Computed values

HSE06 gives orthorhombic KLuSnO$_4$ (Pmc2$_1$) a calculated energy gap of 4.17 eV. DD-r2SCANH gives AlO(OH) (Cmc21) a calculated energy gap of 9.56 eV. r2SCAN+rVV10 gives monoclinic BaB$_4$N$_4$Te (P2$_1$/m) a calculated energy gap of 1.42 eV. HSE06 gives hexagonal Sc$_4$O$_4$SeS (P6$_3$/mmc) a calculated energy gap of 2.18 eV. HSE06 gives monoclinic SbAsSe$_3$ (P2$_1$/c) a calculated energy gap of 1.76 eV. PBEsol predicts that monoclinic ScNi$_3$Ru$_3$P$_4$ (Pm) has a calculated energy gap of 0.00 eV. PBE0 gives C11H9O10 (P-3) a calculated energy gap of 6.01 eV. HSE06 gives RbYZnSe3 (Cmcm) a calculated energy gap of 3.08 eV. HSE06 gives cubic Ra$_2$SrTeO$_6$ (Fm-3m) a calculated energy gap of 4.97 eV. HSE06 gives monoclinic Nd$_4$N$_2$Se$_3$ (C2/m) (remark: 4f levels left out) a calculated energy gap of 2.01 eV. DD-r2SCANH with spin-orbit coupling predicts that monoclinic TlPb$_2$Cl$_7$ (C2/m) has a calculated energy gap of 3.65 eV. HSE06 predicts that triclinic ordered Ga$_{1.125}$Al$_{0.875}$O$_3$ (P1) has a calculated energy gap of 5.30 eV. r2SCAN+rVV10 predicts that trigonal CuGeI$_3$ (P-3m1) has a calculated energy gap of 1.59 eV. HSE06 predicts that BiCdO2Cl (P21/m) has a calculated energy gap of 3.97 eV. r2SCAN predicts that monoclinic Ir$_4$In$_3$GaB$_2$ (C2) has a calculated energy gap of 0.00 eV. r2SCAN+D4 predicts that tetragonal ThNBr (P4/nmm) has a calculated energy gap of 2.93 eV. r2SCAN gives orthorhombic Hf$_2$Ni$_2$Pb (Cmmm) a calculated energy gap of 0.00 eV. HSE06 gives CaBe2As2 (P-3m1) a calculated energy gap of 1.25 eV. HSE06 predicts that InTiSBr5 (P2/m) has a calculated energy gap of 2.64 eV. HSE06 gives hexagonal KZnP (P-6m2) a calculated energy gap of 1.57 eV. r2SCAN+rVV10 gives sulvanite Cu3NbTe4 (P-43m) a calculated energy gap of 1.07 eV. r2SCAN+rVV10 gives orthorhombic CsBaBr$_3$ (Pnma) a calculated energy gap of 5.25 eV. HSE06 predicts that K2NaBiBr6 (P21/c) has a calculated energy gap of 4.23 eV. r2SCAN predicts that orthorhombic ZrCoAs (Pnma) has a calculated energy gap of 0.00 eV. HSE06 predicts that Cs3Bi2Cl9 (P-3m1) has a calculated energy gap of 3.84 eV. As measured, Cs3Bi2Cl9 (Pnma) has an optical gap of 3.28 eV (the energy of the exciton peak, at room temperature, by spectroscopic ellipsometry, on a single crystal). r2SCAN+rVV10 gives triclinic In$_3$SnBr$_5$ (P-1) a calculated energy gap of 1.50 eV. HSE06 gives rock-salt YN (Fm-3m) a calculated energy gap of 1.08 eV. Measurements on it find a band gap of 1.5 eV. r2SCAN gives monoclinic PrPO$_4$ (remark: 4f levels left out) a calculated energy gap of 6.30 eV. r2SCAN predicts that orthorhombic ordered Mg$_{0.5}$Zn$_{0.5}$F$_2$ (Cmmm) has a calculated energy gap of 5.77 eV. HSE06 gives γ-BiB$_3$O$_6$ a calculated energy gap of 4.93 eV. When BiB3O6 (C2) is measured, the band gap is 4.55 eV (single crystal). HSE06+D3 predicts that A-type Sc$_2$O$_3$ (without spin polarization) has a calculated energy gap of 5.23 eV. In the lab, Sc2O3 (cubic, Ia-3) shows a band gap of 6.0 eV. r2SCAN gives tetragonal ScNbO$_4$ (I4$_1$md) a calculated energy gap of 3.15 eV. When ScNbO4 (P2/c) is measured, the optical gap is 4.8 eV (from a fit with excitons, not a Tauc plot, at room temperature, by diffuse reflectance, on a powder).